Al5PAs4 (I-4); DFT-PBEsol (remark: doubtful); electron effective mass: 0.31 mₑ
Be2C3 (Pnnm), ε_[010] = +2.4%, uniaxial; AK13; relative permittivity εr (electronic contribution, averaged over directions): 6.725; isotropically averaged refractive index n(λ → ∞): 2.593
AgCoZnGa (F-43m); MS-PBEl; ΔEf: -0.05 eV/atom
wolframite-type VInO4, (100)-plane biaxial strain: -1.5%; DFT-r2SCAN; cell length a: 4.805 Å; lattice parameter b: 5.547 Å; lattice parameter c: 4.868 Å; density ρ: 5.886 g cm⁻³; mean NN distance: 1.828 Å; d_min(In–first shell): 2.075 Å; vs observed: unstrained VInO4 (phase not stated): density 4.61 g/cm³ (crystalline phase)
MgSr4Te5 (I4/mmm); PET-OMat-S (machine-learned potential); bulk modulus B0: 33 GPa
Al3Sc2Au2Zn (P-4m2); OFR2 (remark: doubtful: it includes the strain energy of another functional's geometry); ΔEf: -0.49 eV/atom
RbBrF6 (R-3m), +3% biaxial strain in the (10-10) plane, other dimensions held; AM05; computed band gap: 4.17 eV
LiGeN (P63mc); DFT (LDA); computed direct gap Eg,dir: 2.468 eV
TiTa3N2 (P3m1); DFT-r2SCAN; density of states within about 0.2 eV of the Fermi energy: 0.410 states/eV per atom; direction-averaged ωp: 5.229 eV; free-carrier plasma energy in the ab plane: 4.635 eV; c-axis Drude plasma frequency: 6.251 eV; mean ρ0 × λ over crystal directions: 11.54 10⁻¹⁶ Ω m²; basal-plane resistivity scaling figure of merit (ρ0λ): 14.19 10⁻¹⁶ Ω m²
ZnAu2Cu (I-4m2); WC; computed band gap: 0.00 eV
GdSc5TeO12 (P1); DFT-PBEsol; density ρ: 5.236 g cm⁻³; mean NN distance: 2.012 Å; cell length a: 6.084 Å; lattice parameter b: 6.149 Å; lattice parameter c: 6.201 Å; mean interatomic distance between gadolinium and its 7 nearest neighbouring atoms: 2.315 Å
ReNbSeTe3 (P3m1); rVV10 (remark: doubtful: two programs disagree under rVV10); net magnetization: 0.04 μ_B/atom
Hf2CuP3 (P-4m2); PET-OMat-S (machine-learned potential); VRH shear modulus G: 30.18 GPa; Hill Young's modulus EH: 83.67 GPa; c11: 187.5 GPa; c12: 93.77 GPa; c13: 95.18 GPa; c33: 161.6 GPa
ZnNiLa2C (P4/mmm); HISS (remark: without LO-TO splitting); highest phonon wavenumber at q = 0 (without LO–TO splitting): 759 cm⁻¹
Zr2PSe2 (C2/m); HSE06+D3(BJ); computed band gap: 0.00 eV
SiP (C2/m), uniaxially strained by +3% along [010], zero transverse strain; HSE06+D3(BJ); computed direct gap Eg,dir: 1.140 eV; ΔE vs. the undeformed cell: 9.754 meV atom⁻¹; σ (uniaxial, tension positive): 5.304 GPa; vs observed: unstrained SiP (Cmc21): band gap 1.71 eV
Ti3SrBa2O9 (P3m1); DFT-PBEsol; c33: 257.1 GPa; c44: 42.70 GPa; Poisson's ratio (Hill): 0.303; polycrystalline longitudinal sound velocity: 6.065 km/s; polycrystalline transverse sound velocity: 3.226 km/s; Debye temperature from elastic constants: 463.8 K
Ag3Cu (I4/mmm); DFT-PBEsol; bulk resistivity at room temperature: 2.1 uOhm cm
cinnabar (HgS) (P3221), +0.8% biaxial strain in the (11-20) plane; r²SCAN+D3(BJ); strain perpendicular to the (11-20) plane: -0.528 %
HgZnBe2Se4 (I-4); DFT-r2SCAN; density ρ: 5.914 g cm⁻³; mean NN distance: 2.323 Å; cell length a: 5.584 Å; lattice parameter c: 10.80 Å; mean bond length between the Zn site and its 4 nearest neighbours: 2.472 Å
MnVCs2F6 (Fm-3m); DFT-PBEsol; mean atomic volume: 15.5 Å³ per atom
Nb3ZrC2N2 (P4/mmm); DFT-HSE06; ΔEf: -0.99 eV/atom
FeCa2H6 (Fm-3m); DFT-PBEsol; Poisson's ratio (Hill): 0.205; polycrystalline longitudinal sound velocity: 6.684 km/s; polycrystalline transverse sound velocity: 4.073 km/s; Debye temperature from elastic constants: 638.0 K
Zr3InC (Pm-3m); r²SCAN-L; mean atomic volume: 19.1 Å³ per atom
HfPdAgSi2 (I-4m2); DFT-PBEsol; density of states within about 0.2 eV of the Fermi energy: 0.292 states/eV per atom; VRH shear modulus G: 43.65 GPa; Hill Young's modulus EH: 120.3 GPa; c11: 185.0 GPa; c12: 160.7 GPa; c13: 133.2 GPa
Ga3AlMg2O8 (R-3m); DFT-r2SCAN; ΔEf: -2.59 eV/atom
IrB (P63/mmc); DFT-PBEsol; bulk resistivity at room temperature: 7.4 uOhm cm
BaNa4P2 (R-3m); DFT-PBEsol; Debye temperature from elastic constants: 296.0 K
cubic perovskite ZrBaO3, shear strain of +3% between the [110] and [001] directions; DFT-PBEsol; total (electronic + ionic) dielectric constant: 77.8; vs observed: unstrained ZrBaO3 (Pm-3m): static permittivity 40 (ceramic, at 7 GHz)
PbCo2Fe (Fm-3m), in the FeCo2Ge lattice; DFT-r2SCAN; lowest optical-branch frequency at the BZ center (negative for an imaginary mode): 232.5 cm⁻¹
SnZrO4 (I-4m2), (001)-plane biaxial strain: +1.6%; DFT-r2SCAN; ΔE vs. the undeformed cell: 5.403 meV atom⁻¹; half-trace of the in-plane stress tensor (compression negative): 3.986 GPa
In3CuCo (P3m1), (11-20)-plane biaxial strain: +3%; DFT-PBEsol; electron-phonon coupling parameter: 0.179; electron mean free path (EMFP) at 300 K: 13.70 nm